Computed values

Q: What does GGA-PBEsol give for Ge3SSe2 (space group P-3m1, No. 164)?
A: The elastic constant C44 is 72.20 GPa, the Poisson's ratio (Hill average) is 0.203, the longitudinal speed of sound in a polycrystal is 4.979 km/s, the transverse speed of sound in a polycrystal is 3.040 km/s and the elastic Debye temperature is 364.3 K.

Task: estimate the PET-OMAD-S (machine-learned potential) result for TiMoC2 (space group P4/mmm, No. 123) (lattice parameters set to TiZrC2 values).
Answer: elastic constant C44 121.4 GPa, Poisson's ratio (Hill average) 0.235, longitudinal speed of sound in a polycrystal 7.200 km/s, transverse speed of sound in a polycrystal 4.236 km/s and elastic Debye temperature 620.8 K

When ZnS (P63mc) is measured, the C44 is 28.6 GPa.
Task: estimate the Stillinger-Weber (force field) result for wurtzite zinc sulfide.
Answer: elastic constant C44 20.43 GPa

Task: estimate the PET-OMat-S (machine-learned potential) result for Ti3NbN4 (space group R-3m, No. 166).
Answer: elastic constant C44 169.8 GPa, Poisson's ratio (Hill average) 0.284, longitudinal speed of sound in a polycrystal 8.657 km/s, transverse speed of sound in a polycrystal 4.752 km/s and elastic Debye temperature 732.9 K

Q: What does PET-MAD-S 1.6 (machine-learned potential) give for CuBiN2 (space group I-42d, No. 122)?
A: The elastic constant C44 is 45.34 GPa and the Poisson's ratio (Hill average) is 0.399.

Task: estimate the PET-OMat-S (machine-learned potential) result for B2SbP (space group P-4m2, No. 115).
Answer: elastic constant C44 120.5 GPa, Poisson's ratio (Hill average) 0.169, Vickers hardness (empirical estimate) 15.21 GPa, longitudinal speed of sound in a polycrystal 7.193 km/s, transverse speed of sound in a polycrystal 4.539 km/s and elastic Debye temperature 605.7 K

Q: What does PET-OMat-S (machine-learned potential) give for NbSiC2 (space group P3m1, No. 156)?
A: The elastic constant C44 is 41.50 GPa.

Task: estimate the PET-OMat-S (machine-learned potential) result for ordered MgS0.6Se0.4 (space group R3m, No. 160).
Answer: elastic constant C44 14.41 GPa

Q: What does BLYP give for Heusler LiAg2Sn?
A: The elastic constant C44 is 32.23 GPa and the Poisson's ratio (Hill average) is 0.377.

Task: estimate the GGA-PBEsol result for ZnCo3C (space group Pm-3m).
Answer: elastic constant C44 97.64 GPa, largest spin moment on one atom 0.368 μB, Poisson's ratio (Hill average) 0.283, longitudinal speed of sound in a polycrystal 7.022 km/s, transverse speed of sound in a polycrystal 3.863 km/s and elastic Debye temperature 594.8 K

Task: estimate the PET-OMat-S (machine-learned potential) result for Ta2Mo4CN5 (space group P3m1, No. 156).
Answer: elastic constant C44 247.1 GPa, Poisson's ratio (Hill average) 0.252, longitudinal speed of sound in a polycrystal 7.348 km/s, transverse speed of sound in a polycrystal 4.231 km/s and elastic Debye temperature 639.9 K

Q: What does SevenNet-0 (machine-learned potential) give for Ba2AuGaO4 (space group P4/mmm, No. 123)?
A: The elastic constant C44 is 32.29 GPa.

Task: estimate the PET-OMat-S (machine-learned potential) result for AgCoNiAl3 (space group P3m1, No. 156).
Answer: elastic constant C44 48.46 GPa, Poisson's ratio (Hill average) 0.336, longitudinal speed of sound in a polycrystal 5.588 km/s, transverse speed of sound in a polycrystal 2.774 km/s and elastic Debye temperature 390.8 K

Task: estimate the PET-OMat-S (machine-learned potential) result for Co6HfSiGe5 (space group P6mm, No. 183).
Answer: elastic constant C44 77.33 GPa, Poisson's ratio (Hill average) 0.267, longitudinal speed of sound in a polycrystal 5.816 km/s, transverse speed of sound in a polycrystal 3.279 km/s and elastic Debye temperature 461.8 K

Task: estimate the PET-OMat-S (machine-learned potential) result for Li4MoO4 (space group I4/m, No. 87).
Answer: elastic constant C44 25.91 GPa, Poisson's ratio (Hill average) 0.302, longitudinal speed of sound in a polycrystal 6.050 km/s, transverse speed of sound in a polycrystal 3.223 km/s and elastic Debye temperature 487.6 K

As measured, Hf (hcp, P63/mmc) has a Poisson's ratio of 0.3, a longitudinal speed of sound of 3671 m/s (293 K) and a transverse speed of sound of 2000 m/s. As measured, Hf (hex, P63/mmc) has a Debye temperature of 252 K.
Q: What does PET-MAD-S 1.6 (machine-learned potential) give for ω-hafnium?
A: The elastic constant C44 is 58.04 GPa, the Poisson's ratio (Hill average) is 0.211, the longitudinal speed of sound in a polycrystal is 3.653 km/s, the transverse speed of sound in a polycrystal is 2.211 km/s and the elastic Debye temperature is 259.6 K.

In experiments on Fe (Im-3m), the Poisson's ratio is 0.28 (welded) and the longitudinal speed of sound is 5.95 km/s (298 K, electrolytic iron). In experiments on Fe (cubic), the transverse speed of sound is 3.23 km/s (0 K). In experiments on Fe (phase not stated), the Debye temperature is 470 K (low temperature limit).
Q: What does r²SCAN give for iron (space group Fm-3m, No. 225) (remark: doubtful)?
A: The elastic constant C44 is 266.4 GPa, the Poisson's ratio (Hill average) is 0.257, the longitudinal speed of sound in a polycrystal is 7.742 km/s, the transverse speed of sound in a polycrystal is 4.430 km/s and the elastic Debye temperature is 681.6 K.

Task: estimate the PET-OMAD-S (machine-learned potential) result for ordered Sc0.5In0.5N (space group R-3m, No. 166).
Answer: elastic constant C44 82.29 GPa

Q: What does GGA-PBEsol give for Ce2LaO3 (space group P-3m1, No. 164)?
A: The elastic constant C44 is 108.9 GPa, the Poisson's ratio (Hill average) is 0.273, the longitudinal speed of sound in a polycrystal is 5.628 km/s, the transverse speed of sound in a polycrystal is 3.147 km/s and the elastic Debye temperature is 419.4 K.

Q: What does PET-OMAD-S (machine-learned potential) give for diindium pentatelluride (space group I4/m, No. 87)?
A: The elastic constant C44 is 14.78 GPa, the Poisson's ratio (Hill average) is 0.214, the longitudinal speed of sound in a polycrystal is 2.656 km/s, the transverse speed of sound in a polycrystal is 1.602 km/s and the elastic Debye temperature is 164.2 K.

Q: What does SevenNet-0 (machine-learned potential) give for Cd3S2Te (space group P3m1, No. 156)?
A: The elastic constant C44 is 10.49 GPa, the Poisson's ratio (Hill average) is 0.369, the longitudinal speed of sound in a polycrystal is 3.413 km/s, the transverse speed of sound in a polycrystal is 1.557 km/s and the elastic Debye temperature is 169.4 K.

Task: estimate the MACE-MPA-0+D3(BJ) (machine-learned potential) result for 1T-hafnium diselenide (space group P-3m1, No. 164).
Answer: elastic constant C44 13.27 GPa and Poisson's ratio (Hill average) 0.172

Task: estimate the PET-OMat-S (machine-learned potential) result for Mn2Co4SnSb (space group R-3m, No. 166).
Answer: elastic constant C44 69.59 GPa

Task: estimate the PET-MAD-S 1.6 (machine-learned potential) result for Al3PAs2 (space group P3m1) (on the lattice of Ga3PAs2).
Answer: elastic constant C44 36.98 GPa, Poisson's ratio (Hill average) 0.260, longitudinal speed of sound in a polycrystal 6.274 km/s, transverse speed of sound in a polycrystal 3.573 km/s and elastic Debye temperature 422.5 K

Q: What does GGA-PBE give for strontium pyrotantalate (space group Fd-3m, No. 227)?
A: The elastic constant C44 is 110.4 GPa, the Poisson's ratio (Hill average) is 0.240, the longitudinal speed of sound in a polycrystal is 6.361 km/s, the transverse speed of sound in a polycrystal is 3.722 km/s and the elastic Debye temperature is 509.0 K.

Task: estimate the MACE-MPA-0+D3(BJ) (machine-learned potential) result for Ga4Te2SeS (space group P3m1, No. 156).
Answer: elastic constant C44 10.90 GPa and Poisson's ratio (Hill average) 0.278

Task: estimate the GGA-PBEsol result for SnCSi14 (space group P-42m, No. 111).
Answer: elastic constant C44 71.13 GPa, Poisson's ratio (Hill average) 0.253, Vickers hardness (empirical estimate) 8.635 GPa, longitudinal speed of sound in a polycrystal 7.813 km/s, transverse speed of sound in a polycrystal 4.494 km/s and elastic Debye temperature 554.9 K

Task: estimate the PET-OMAD-S (machine-learned potential) result for SbSe3 (space group P4/mmm, No. 123).
Answer: elastic constant C44 11.57 GPa, Poisson's ratio (Hill average) 0.358, longitudinal speed of sound in a polycrystal 4.081 km/s, transverse speed of sound in a polycrystal 1.918 km/s and elastic Debye temperature 224.4 K

Task: estimate the rigid-ion Morse (force field) result for copper aluminum oxide (space group I-42d, No. 122).
Answer: elastic constant C44 92.20 GPa

Task: estimate the PET-OMAD-S (machine-learned potential) result for KSrBr3 (space group P4/mbm, No. 127).
Answer: elastic constant C44 6.31 GPa and Poisson's ratio (Hill average) 0.330

Task: estimate the PET-MAD-S 1.6 (machine-learned potential) result for ordered AlP0.25As0.75 (space group P-4m2, No. 115).
Answer: elastic constant C44 54.42 GPa, Poisson's ratio (Hill average) 0.253, Vickers hardness (empirical estimate) 6.277 GPa, longitudinal speed of sound in a polycrystal 6.097 km/s, transverse speed of sound in a polycrystal 3.505 km/s and elastic Debye temperature 411.7 K

Task: estimate the CHGNet 0.3.0 (machine-learned potential) result for MgZn2O3 (space group P3m1, No. 156).
Answer: elastic constant C44 23.95 GPa, Poisson's ratio (Hill average) 0.377, longitudinal speed of sound in a polycrystal 5.812 km/s, transverse speed of sound in a polycrystal 2.587 km/s and elastic Debye temperature 375.8 K